Computed values

ZrPdGa [P63/mmc]; r²SCAN; bulk elastic modulus: 139 GPa
Hg2OTe [I-42d]; SevenNet-l3i5 (machine-learned potential) (remark: doubtful: it relaxed to a cell whose proportions differ from the given one's by over 8%); bulk elastic modulus: 61 GPa
Ba2Au2In [Immm]; PET-MAD-S 1.6 (machine-learned potential); bulk elastic modulus: 39 GPa
zinc-blende ScN [F-43m]; r²SCAN; bulk elastic modulus: 148 GPa [experimental value: ScN (Fm-3m): bulk modulus 221 GPa (powder, synchrotron XRD in a diamond anvil cell to 53.9 GPa)]